Computed values

When orthorhombic ordered Ba₀.₅Ca₀.₅Ga₂O₄ (space group No. 44) is calculated with r2SCAN meta-GGA, the formation energy is -2.47 eV per atom.
When orthorhombic VLi₃O₄ (space group No. 31) (gap: HSE06) is calculated with the Bethe-Salpeter equation (on r2SCAN's bands, from HSE06's gap), the photon energy of the first bright exciton (counted from HSE06's gap) is 3.31 eV.
We ran DFT (PBE) on WOs (space group Pnma) and found that its density is 20.29 g/cm³, its energy above competing phases is 121 meV/atom, its cohesive energy is 8.32 eV/atom and its states at Fermi level is 0.81 per eV per atom.
When orthorhombic ZnCs₂Br₄ (space group No. 62) is calculated with HSEsol, the volume is 37.6 Å³ per atom. When ZnCs2Br4 (Pnma) is measured, the volume is 38.24 Å³/atom (diffraction).
When monoclinic NbFeO₄ (space group No. 13) is calculated with r2SCAN+U, the largest atomic moment is 3.99 μB, the magnetisation is 0.00 T and the lead of parallel spins over the best other order is -28 meV per magnetic atom.
When cubic AmB₆ (space group No. 221) is calculated with DFT (PBE), the magnetic moment is 0.00 μB per atom.
When orthorhombic PtCo₃ (space group No. 59) is calculated with r2SCAN meta-GGA, the volume is 12.0 Å³ per atom.
We ran r2SCAN meta-GGA on triclinic Bi₃Na₇O₁₀ (space group No. 2) and found that its density is 5.99 g/cm³, its energy above competing phases is 12 meV/atom and its cohesive energy is 3.64 eV/atom.